First-principles data

[PBEsol] Ti₈Ni₃Ag (P4/mmm, No. 123) (remark: without LO-TO splitting): highest optical phonon frequency at Γ = 324 cm^-1
[PET-OMAD-S+D3(BJ) (machine-learned potential)] C₁₂H₁₂N₂Te₂ (P1̄, No. 2): atomic volume = 10.6 Å³ per atom [experiment: volume 11.63 Å³/atom (93 K, diffraction)]
[MACE-MPA-0 (machine-learned potential)] AgFeBr₂I₂ (C2, No. 5) (remark: doubtful: it relaxed to a cell whose proportions differ from the given one's by over 8%): θD from the mean sound velocity = 94.01 K
[MEAM (force field)] face-centered cubic Ni: longitudinal wave velocity of the polycrystalline aggregate = 5.913 km/s, speed of sound (shear waves, polycrystal) = 3.229 km/s, θD from the mean sound velocity = 483.4 K [experiment: longitudinal speed of sound 5.6 km/s (isotropic), transverse speed of sound 3 km/s (approximate), Debye temperature 440 K (calorimetric, fit at T near theta/2)]